First-principles data

* Cr1 Li2 O3 in C2/m, monoclinic: r2SCAN volume 8.2 Å³/atom
* Al2 N1 Sc6 in Fm-3m, cubic, (110) face: r2SCAN surface energy 1.57 J/m2
* H2 Mo1 O4 W1 in P-1, triclinic: r2SCAN+U net magnetic moment 0.00 μB/atom
* Be1 N6 Si3 Zn2 in Pna21, orthorhombic: HSE06 formation energy -0.99 eV/atom
* Bi1 Hf1 Nb2 in P42/mmc, tetragonal: r2SCAN+rVV10 net magnetic moment 0.00 μB/atom
* Rb4Hf4Ge3O16 in Pba2: r2SCANh calculated band gap 4.91 eV
* Ga2 Ge1 N4 Zn1 in Pmn21, orthorhombic, temperature: 300: Boltzmann equation in PET-MAD, on a structure that the potential relaxed and DFT didn't mean lattice thermal conductivity at 300 K by the Boltzmann equation in a learned potential 95.33 W/(m K), lattice thermal conductivity in its best direction at 300 K by the Boltzmann equation in a learned potential 97.76 W/(m K), lattice thermal conductivity in its worst direction at 300 K by the Boltzmann equation in a learned potential 91.47 W/(m K), ratio of the best direction's lattice thermal conductivity to the worst's at 300 K by the Boltzmann equation in a learned potential 1.07, mean lattice thermal conductivity with one isotope of each element at 300 K by the Boltzmann equation in a learned potential 104.84 W/(m K), mean width of the phonons, as a share of their frequency, at 300 K by the Boltzmann equation in a learned potential 0.45 %
* beta-V2O5 in P21/m: r2SCAN+U calculated least direct gap 2.20 eV; vs experiment: V2O5 (Pmmn): smallest direct gap = 2.3 eV (powder, diffuse reflectance)
* La1 N8 Sr3 Ti4 in Cmm2, orthorhombic: r2SCAN shear modulus 49 GPa, Young's modulus 132 GPa
* Al5 Ga3 O12 in Cm, monoclinic, temperature: 300: r2SCAN lattice thermal conductivity along c at 300 K by the Boltzmann equation in r2SCAN 17.67 W/(m K)
* Ca13 Ir2 Zr2 in I4/mmm, tetragonal, wavelength: 633, thickness: 10: r2SCAN least plasma energy over polarisations 1.22 eV, ratio of the second-greatest to the greatest of the three principal plasma energies 1, reflectance at 633 nm 61 %, plasmonic quality −ε1/ε2 at 633 nm 0.95, lightness L* 79, redness a* -1
* Al4 Cu3 Ga4 Ni1 in I-42m, tetragonal: r2SCAN net magnetic moment 0.00 μB/atom